Computed values

| compound | symmetry | case | observed | functional | remark | result |
|---|---|---|---|---|---|---|
| trigonal HfSnS2Se2 | P3m1 | - | - | r2SCAN+D3(BJ) | - | calculated widest gap near the Fermi level 0.940 eV; calculated gap between filled and empty levels 0.940 eV |
| rhombohedral Li2TaNbO6 | R3 | neutral lithium vacancy (site 2 of 2), 40-atom simulation cell | - | DFT (PBEsol) | - | mean outward shift of the defect site's first shell of neighbours 0.110 Å; largest shift of a host atom 0.145 Å |
| CdI2 | - | thallium-on-cadmium substitution in a sheet, 1 out of 12 | - | rSCAN | - | ionization potential 6.15 eV |
| alpha-cristobalite SiO2 | P41212 | (001) surface, 7.1 Å film | SiO2 (amorphous): ionisation energy = 9.4 eV | DFT (PBE) | - | ionization potential 8.10 eV |
| HfWC | - | (11-20)-cut slab, roughly 8 Å in thickness, outermost Hf sites occupied by Nb | - | rev-vdW-DF2 | - | density of states within about 0.2 eV of the Fermi level 0.602 states/eV per atom |
| monoclinic Ga2S3 | Cc | (010) surface plane, film thickness 9.8 Å | - | PBE+D3(BJ) | - | ionization potential 6.07 eV |
| rock-salt TiN | Fm-3m | Sn substituting for Ti, 1 in 16 | - | DFT (PBE) | - | density of states within about 0.4 eV of the Fermi level 0.366 states/eV per atom |
| 1T-TiSSe | - | nanosheet, 1-layer | - | DFT-LDA | doubtful | work function 5.71 eV |
| MoWS4 | P-6m2 | Nb substituting for W, under +1.6% of biaxial strain in the (0001) plane, 1 in 4 | - | rev-vdW-DF2 | - | lattice constant a 3.219 Å; lattice constant c 12.16 Å; mean distance from the doped site to its 6 nearest neighbours 2.451 Å; change in volume per atom -1.028 % |
| monoclinic Sc3Al2InN6 | Cm | - | - | PET-OMat-S (machine-learned potential) | - | transverse speed of sound in a polycrystal 5.087 km/s; elastic Debye temperature 758.0 K |
| Ga3AlN2P2 | Cm | (010) surface, 7.0 Å film | - | HSE06@PBE | - | electron affinity 3.46 eV |
| monoclinic Ge2Si | C2/c | - | - | r2SCAN meta-GGA | - | volume 21.8 Å³/atom |
| antifluorite Ca2Ge | - | neutral germanium vacancy, 48-atom simulation cell | - | r2SCAN+D3(BJ) | doubtful: the moment doesn't fit the electron count, so bands are partly filled on this k-mesh | net spin moment of the cell 1.248 μB; largest spin moment on one atom 0.015 μB |
| tetragonal YSiGeTaO8 | I-4 | - | - | DFT-LDA | - | volume 10.0 Å³/atom |
| Al2B3As3P2 | Cm | - | - | DFT (PBEsol) | - | mean distance from P to its nearest neighbour 1.989 Å; mean distance from As to its nearest neighbour 2.102 Å |
| tetragonal CoNiAl2 | P4/mmm | (110) surface plane, film thickness 8.2 Å | - | WC | - | density of states within about 0.2 eV of the Fermi level 0.522 states/eV per atom; largest spin moment on one atom 0.001 μB |
| rhombohedral MgZnSi2O6 | R3 | - | - | MACE-MPA-0 (machine-learned potential) | - | shear modulus (Hill average) 89.51 GPa; Young's modulus (Hill average) 230.1 GPa; elastic constant C11 392.2 GPa; elastic constant C12 142.0 GPa; elastic constant C13 71.86 GPa; elastic constant C33 288.1 GPa |
| epsilon-GaTe | P-6m2 | - | GaTe (P63/mmc): smallest direct gap = 1.45 eV (film, optical transmission) | HSE06@PBE | - | calculated smallest direct gap 1.029 eV |
| cubic Ba2ZrNbO6 | Fm-3m | neutral oxygen vacancy, 30-atom simulation cell | - | DFT (PBE) | - | density of states within about 0.4 eV of the Fermi level 0.295 states/eV per atom |
| rhombohedral K4ZnP2 | R-3m | neutral potassium vacancy (10-fold site), 28-atom simulation cell | - | PBEsol+D3 | - | net spin moment of the cell 0.997 μB; largest spin moment on one atom 0.136 μB |
| trigonal HfWN2 | P-3m1 | - | - | DFT (PBEsol) | - | formation energy -0.97 eV/atom |
| cubic ScGa3N4 | Pm-3m | - | - | SevenNet-l3i5 (machine-learned potential) | - | energy of mixing from ScN and GaN in the Fm-3m structure 12.39 meV/atom |
| TiO2-II | Pbcn | (001) surface plane, film thickness 7.3 Å | TiO2 (rutile, P42/mnm): electron affinity = 4 eV | DFT (PBEsol) | - | electron affinity 4.48 eV |
| orthorhombic RuCoAl | Cmcm | (001) surface plane, film thickness 10.6 Å | - | DFT (PBEsol) | - | surface energy 2.08 J/m2 |